First-principles data

- antifluorite Be2C: r2SCAN0 unit cell dimension a 4.304 Å [lab value: a = 4.33 Å (CaF2 type)]
- olivine Mg2SiO4: MS2 elastic tensor component C33 334 GPa, elastic tensor component C44 82.4 GPa, elastic tensor component C66 69.3 GPa
- monoclinic double perovskite Sr2YNbO6: HSE06 unit cell dimension a 5.791 Å, b lattice parameter 5.873 Å, unit cell dimension c 10.044 Å, interaxial angle β 125.00 degrees
- D023 HfAl3 in I4/mmm: PBE+D3 formation energy per atom -0.42 eV per atom [lab value: formation enthalpy -148 kJ/mol, or -0.384 eV per atom (give or take 0.021, at 300 K, by direct drop calorimetry)]
- Ga2 Ge1 Na2 S6 in Fdd2, orthorhombic: vdW-DF3-opt2 unit cell dimension a 12.629 Å, b lattice parameter 22.535 Å, unit cell dimension c 7.222 Å [lab value: a = 12.405, b = 22.73, c = 7.274 Å (single crystal, 293 K, single-crystal X-ray diffraction, on the paper's own axes)]
- chalcanthite (CuSO4·5H2O): HSEsol local spin moment on Cu 0.80 μ_B
- rock-salt EuSe: r2SCAN+D3 (remark: without LO-TO splitting) ω_max(Γ) 140 1/cm [lab value: zone-centre TO phonon 134 cm⁻¹ (cubic, 2 K, IR measurement)]
- L21 Pd2TiSn: SCAN unit cell dimension a 6.394 Å [lab value: a = 6.335 Å (cubic MnCu2Al-type full Heusler, 300 K, powder XRD)]
- B2 ZrRu: r2SCAN V/N 17.3 A^3/atom [lab value: volume 17.16 Å³/atom (diffraction)]
- Li2CdGeS4 in Pmn21: HSE06 computed minimum direct energy gap 3.49 eV [lab value: optical gap 3.15 eV (powder, direct, diffuse reflectance)]
- tetragonal Ni3P: vdW-DF2 formation energy per atom -0.22 eV per atom [lab value: formation enthalpy -200.2 kJ/mol (298 K, relative to white phosphorus)]
- Ba1 F4 Zn1 in Cmc21, orthorhombic: r2SCAN+D4 ε_s 11.8
- scheelite-type CaMoO4 in I41/a, tetragonal: HSE06 computed energy gap 5.06 eV [lab value: band gap 4.76 eV (single crystal, optical absorption edge)]
- B2 TiCo in Pm-3m: optB86b-vdW local spin moment on Ti 0.01 μ_B, local spin moment on Co 0.85 μ_B
- Ga1 S9 Sb1 Sm4 in Aea2, orthorhombic, geometry: r2SCAN: r2SCANh (remark: 4f levels left out) computed energy gap 3.15 eV [lab value: band gap 2.23 eV (orthorhombic)]
- CaFe4Sb12 skutterudite: BEEF-vdW compressional wave velocity v_p 4.37 km s⁻¹, transverse elastic wave velocity 2.55 km s⁻¹, θ_D 292 K
- rock-salt BaS in Fm-3m, cubic: HSE06 isotropic modulus of rigidity 26.0 GPa, E (polycrystalline average) 65.3 GPa, isotropic Poisson's ratio 0.256, elastic tensor component C11 96.5 GPa, elastic tensor component C12 18.5 GPa, elastic tensor component C13 18.5 GPa
- wurtzite GaN in P63mc, hexagonal: BLYP (remark: the highest polar mode's) TO phonon frequency at Γ 505 1/cm [lab value: zone-centre TO phonon 560 cm⁻¹ (E1)]
- MnAl2O4 spinel in Fd-3m: r2SCAN+U unit cell dimension a 8.209 Å [lab value: a = 8.258 Å (galaxite, spinel, 298 K, X-ray diffraction)]
- Ag2 Gd1 in I4/mmm, tetragonal: PBEsol V/N 21.0 A^3/atom [lab value: volume 21.84 Å³/atom (diffraction)]
- Ni5 Pr1 in P6/mmm, hexagonal: r2SCANh formation energy per atom -0.22 eV per atom [lab value: formation enthalpy -160.6 kJ/mol (CaCu5 type)]
- skutterudite CeRu4P12: B3LYP computed minimum direct energy gap 0.64 eV [lab value: band gap 0.09 eV (filled skutterudite, resistivity)]
- hcp Re: r2SCAN isotropic modulus of rigidity 182 GPa, E (polycrystalline average) 472 GPa, isotropic Poisson's ratio 0.298, elastic tensor component C11 653 GPa, elastic tensor component C12 290 GPa, elastic tensor component C13 224 GPa [lab value: shear modulus 181 GPa (polycrystal, 298 K), Young's modulus 460 GPa (hcp, 293 K), Poisson's ratio 0.26 (hexagonal, polycrystal, derived from measured elastic moduli), C11 612.6 GPa (single crystal, 298 K, adiabatic), C12 275.3 GPa (hexagonal, single crystal, 298 K), C13 205.57 GPa (hcp, single crystal, 298 K, adiabatic)]
- cubic NbC: revTPSS isotropic modulus of rigidity 214 GPa, E (polycrystalline average) 523 GPa, isotropic Poisson's ratio 0.221, elastic tensor component C11 710 GPa, elastic tensor component C12 114 GPa, elastic tensor component C13 114 GPa [lab value: shear modulus 198 GPa (room-temperature experiment of Brown et al. 1966), Young's modulus 580 GPa, Poisson's ratio 0.21 (fcc), C11 620 GPa (rock salt, single crystal), C12 200 GPa (rock salt, single crystal)]